Simulation summary

orthorhombic YF3 (space group Cmcm, No. 63) / r²SCAN, an upper bound / polar well depth 0.0 meV per atom / ferroelectric switching barrier 0.0 meV per atom
orthorhombic OsAsP (space group Pmn21, No. 31) / DFT (r2SCAN) / calculated density 10.31 g cm⁻³ / formation energy ΔE_cp relative to the most competing phases 3 meV per atom / cohesive energy per atom 5.23 eV atom⁻¹
SrHg2GeF6 (space group Fm-3m) / hybrid DFT (HSE06) / calculated band gap 3.9 eV
trigonal NaBi2InO6 (space group P3, No. 143), element: Bi / r²SCAN, harmonic / lowest zone-center optical phonon frequency from r2SCAN (imaginary modes shown as negative) 44 cm⁻¹ / highest optical phonon frequency at the Gamma point calculated with r2SCAN without LO/TO splitting 671 cm⁻¹ / lowest r2SCAN phonon frequency at zone-boundary points q = G/2 (negative if imaginary) 24 cm⁻¹ / largest-magnitude imaginary frequency in the r2SCAN phonon spectrum (shown as negative, 0 if none) 0 cm⁻¹ / maximum phonon frequency (r2SCAN) 674 cm⁻¹ / phonon DOS centroid (r2SCAN) 283 cm⁻¹
orthorhombic CaAl2Se4 (space group Cccm, No. 66) / G₀W₀@r²SCAN / calculated G0W0 band gap to which the spectrum is shifted 4.54 eV / calculated E_g^QP (G₀W₀) 4.54 eV
Si3O4NF (space group Cm) / DFT (r2SCAN) / net magnetic moment μ 0.0 Bohr magnetons per atom
cubic BaRh4Sb12 (space group Im-3, No. 204) / DFT (PBEsol) / full-QHA α_V/3 at 300 K (PBEsol) 9.1 ×10⁻⁶ K⁻¹ / degree of compensation of positive thermal expansion by NTE modes at T = 300 K, calculated with PBEsol 0.0 %
rhombohedral SrUO4 (space group R-3m, No. 166) / r²SCAN+rVV10 / calculated density 7.94 g cm⁻³ / cohesive energy per atom 6.72 eV atom⁻¹
monoclinic Cu3MgS8 (space group C2/m, No. 12) / DFT (r2SCAN) / transparency bandwidth above the lowest plasmon energy 0.00 eV / width of the hyperbolic energy window 0.00 eV / CIELAB chroma C*_ab 22 / L* value 39 / a* (CIE 1976 L*a*b*) 2 / yellowness (b*) -21
CuAlSn2P4 (space group I-42m) / r²SCAN+rVV10 / net magnetic moment μ 0.0 Bohr magnetons per atom
orthorhombic Li2CaSiO4 (space group Pmn21, No. 31) / DFT (r2SCAN) / largest squared coupling factor of the longitudinal thickness mode 4.4 % / maximum longitudinal piezoelectric coefficient d_33 16.4 pC/N / largest e_33 over all crystal orientations 0.79 C m⁻² / maximum effective transverse piezoelectric coefficient e31,f 1.28 C m⁻² / maximum piezoelectric voltage constant g_33 141.4 mV m/N / (e31,f²/ε)_max 16.5 GPa
trigonal InTe (space group P-3m1, No. 164) / r²SCAN+rVV10 with independent particles and HSE06's gap, at long wavelengths / zero-frequency birefringence at the independent-particle level 0.198 / long-wavelength refractive index (IPA) 3.05
hexagonal BaCl2 (space group P-62m, No. 189) / DFT (r2SCAN) / mean atomic volume 29 Å³/atom; vs expt.: BaCl2 (Fm-3m): volume 32.95 Å³/atom (diffraction)
Na4SnSb3 (space group Amm2) / r²SCAN+rVV10, for the best-conducting or the mean polarisation / energy of the first plasmon for the polarisation of highest conductivity or averaged over polarisations 1.38 eV
monoclinic TlGeIBr2 (space group Cm, No. 8) / optB86b-vdW / formation energy -0.6 eV atom⁻¹
monoclinic LiAsSe2 (space group Cc, No. 9) / r²SCAN+rVV10 / formation energy -0.6 eV atom⁻¹
tetragonal Ir3Pt2Be3 (space group P4/mmm, No. 123) / DFT (r2SCAN) / calculated density 17.35 g cm⁻³ / formation energy ΔE_cp relative to the most competing phases 62 meV per atom / cohesive energy per atom 6.03 eV atom⁻¹ / N(E_F) 0.52 per eV per atom
triclinic Pb2HgBr6 (space group P-1, No. 2) / optB86b-vdW / calculated density 6.15 g cm⁻³ / formation energy ΔE_cp relative to the most competing phases 19 meV per atom
monoclinic In2(CN2)3 (space group C2/m, No. 12) / DFT (r2SCAN) / clamped-ion dielectric permittivity ε(∞) 3.81 / lowest optical phonon frequency ω_opt(Γ) 116 cm⁻¹ / top of the phonon spectrum at Γ with the LO–TO correction applied 2258 cm⁻¹
Ba4OBr3Cl3 (space group P63mc) / r²SCAN+rVV10 / formation energy -2.9 eV atom⁻¹
cubic LiScCu2 (space group Fm-3m, No. 225) / DFT (PBE) / calculated density 4.81 g cm⁻³ / formation energy ΔE_cp relative to the most competing phases 90 meV per atom / cohesive energy per atom 3.30 eV atom⁻¹ / N(E_F) 0.85 per eV per atom
trigonal TeO2 (space group P3121, No. 152) / DD-r²SCANH with spin-orbit coupling / calculated band gap 4.2 eV; vs expt.: TeO2 (α, P41212): optical gap 3.75 eV
CaSnO3 (space group Cmcm) / DFT (r2SCAN) / clamped-ion dielectric permittivity ε(∞) 3.92 / lowest optical phonon frequency ω_opt(Γ) 90 cm⁻¹ / top of the phonon spectrum at Γ with the LO–TO correction applied 725 cm⁻¹ / mean polar phonon frequency 288 cm⁻¹
Cu3Au-type Pt3Pb / PBEsol with the coupling to phonons, with spin-orbit coupling / Sommerfeld constant γ calculated with spin-orbit interaction 4.44 mJ/(mol K²)
monoclinic NaCa4B3O9 (space group Pm, No. 6) / a learned potential, harmonic, on a structure that the potential relaxed and DFT didn't / lowest zone-center optical phonon frequency (MLIP, imaginary shown as negative) 60 cm⁻¹ / ω_max(Γ) (MLIP, no LO-TO splitting) 1380 cm⁻¹ / MLIP-predicted frequency of the softest cell-doubling mode (negative for an unstable mode) 46 cm⁻¹ / MLIP minimum phonon frequency ω_min (negative if imaginary, otherwise 0) 0 cm⁻¹ / MLIP maximum phonon frequency 1404 cm⁻¹ / first moment of the normalised phonon DOS from a machine-learned potential 473 cm⁻¹
hexagonal Ni3InGa2 (space group P6/mmm, No. 191) / DFT (r2SCAN) / formation energy -0.3 eV atom⁻¹
K5SbS4Cl2 (space group Amm2) / r²SCAN+rVV10 / calculated E_g^dir 2.70 eV
hexagonal Mg6NiSi2 (space group P-62m, No. 189) / DFT (PBE) / net magnetic moment μ 0.0 Bohr magnetons per atom
orthorhombic CaMgCd (space group Pnma, No. 62) / DFT (r2SCAN) / solar absorptivity of a planar surface 23 % / plasmonic FOM (−Re ε/Im ε) at 350 nm 1.22 / reflectance at 350 nm 59 % / T_vis (daylight, 10 nm thick film) 40 % / reflectance contrast between polarisations at 350 nm 17 points / principal plasma energy ratio ħω_p,mid/ħω_p,max 0.76
orthorhombic ZnSnS2 (space group Pnma, No. 62) / DFT (r2SCAN) / calculated density 4.40 g cm⁻³ / cohesive energy per atom 3.36 eV atom⁻¹
YSeF (space group Cmcm) / DFT (r2SCAN) / clamped-ion dielectric permittivity ε(∞) 5.18
tetragonal BaMg2Au2 (space group I4/mmm, No. 139) / DFT (r2SCAN) / net magnetic moment μ 0.0 Bohr magnetons per atom